compound  space group  functional  result  expt.
inverse spinel copper(II) ferrite  Imma  HSE06 hybrid DFT  static permittivity 15.4  CuFe2O4 (I41/amd): static permittivity = 8.65 (298 K, real part, at 6.6 cm wavelength, slowly cooled)
barite (barium sulfate)  -  HSE06 hybrid DFT  volume 14.7 Å³/atom  volume = 14.45 Å³/atom (diffraction)
D019 yttrium trialuminide  P63/mmc  PBE0  energy of formation -0.50 eV/atom  formation enthalpy = -186 kJ/mol (give or take 0.019, at 298 K, by high-temperature Calvet calorimetry)
CsSmGeSe4  P212121  revTPSS  energy of formation -1.25 eV/atom  -